DFT results

Hf$_{4}$SO$_{7}$ [P1], -1% uniaxial strain along [010] | DFT-LDA | longest Hf–neighbour distance in the first coordination sphere: 2.414 Å | mean strain normal to the load axis: 0.335 %
SrAl$_{2}$Si$_{2}$ [P$\bar{3}$m1] | GGA-PBE | unit-cell edge length a: 4.207 Å | unit cell dimension c: 7.436 Å | density: 2.882 g/cm3 | average nearest-neighbor distance ⟨d$_{NN}$⟩: 2.665 Å | shortest bond length from Sr to its first coordination sphere: 3.181 Å | longest Sr–neighbour distance in the first coordination sphere: 3.181 Å; vs experiment: a = 4.19, c = 7.429 Å (trigonal CaAl2Si2-type, powder XRD)